Simulation summary

CsAlO(TeO3) in Pna2_1, No. 33 by r²SCAN -> theoretical energy gap 3.97 eV
NiTi(PO4)2 in R3, No. 146 by r2SCAN+U -> theoretical energy gap 2.70 eV
ZnSeCl in P-3m1 by HSE06 -> theoretical energy gap 2.24 eV
Ag9Te4 in I4_122, No. 98 by HSE06 -> theoretical energy gap 0.00 eV
LiGeSiN3 in Cc, No. 9 by r2SCAN+rVV10 -> theoretical energy gap 4.49 eV
ZnSn2O5 in Cmcm, start: r²SCAN by GW (G0W0@r2SCAN) -> theoretical energy gap 3.33 eV
Mg3GeS4 in Pm-3m, No. 221 by r2SCAN+rVV10 -> theoretical energy gap 0.00 eV
Ag2Ta4O11 in R-3c, No. 167 by r2SCANh -> theoretical energy gap 3.82 eV; vs observed: band gap 3.9 eV (powder)
Nb15MnC16 in Im-3m, No. 229 by r²SCAN -> theoretical energy gap 0.00 eV
Sc2TaN3 in Pnma, No. 62 by HSE06 -> theoretical energy gap 0.00 eV
Ba2Pt in R-3m by r2SCAN+rVV10 -> theoretical energy gap 0.00 eV
Sc2ZrWReOs3 in Pmm2 by r²SCAN -> theoretical energy gap 0.00 eV